Computed values

At the PBEsol level, In1 Y1 Zn1 (P6_3/mmc) shows an atomic volume of 22 Å3/atom.
At the PBEsol level, H6 In1 Li1 Rb2 (Fm-3m) shows an atomic volume of 14 Å3/atom.
At the MACE-MPA-0 (machine-learned potential) level, PtNi2Ga (I-4m2) shows an atomic volume of 13 Å3/atom.
At the r2SCAN level, Cu1 Ga1 Se4 Sn1 (I-4) (-1% biaxial strain in the (001) plane) shows an atomic volume of 25 Å3/atom.
In experiments on CO2 (Pa-3), the volume is 14.82 Å³/atom (150 K, diffraction). According to MACE-MPA-0+D3(BJ) (machine-learned potential), carbon dioxide (CO2) (Pnma) (remark: doubtful: it relaxed to a cell whose proportions differ from the given one's by over 8%) has an atomic volume of 18 Å3/atom.
At the r2SCAN level, Sc3 Si4 Zn4 (Immm) (-2.4% uniaxial strain along [010]) shows an atomic volume of 16 Å3/atom.
At the CHGNet 0.3.0 (machine-learned potential) level, Ni1 O6 Sr2 Ta1 (Fm-3m) shows an atomic volume of 13 Å3/atom.
According to EAM (force field), Cu7 W6 (R-3m) has an atomic volume of 14 Å3/atom.
According to r2SCAN, Al6 Co1 Cu2 Ru1 (P3m1) has an atomic volume of 14 Å3/atom.
At the GFN1-xTB (tight binding) level, 2H-niobium disulfide (+0.75% uniaxial strain along [1-100]) (remark: doubtful: it relaxed to a cell whose proportions differ from the given one's by over 8%) shows an atomic volume of 16 Å3/atom.
At the PET-MAD-S 1.6 (machine-learned potential) level, B1 Ga1 P2 (P3m1) (+1.6% biaxial strain in the (11-20) plane) shows an atomic volume of 16 Å3/atom.
According to HSE06, Ba2 Cu1 Li1 P2 (P-6m2) has an atomic volume of 24 Å3/atom.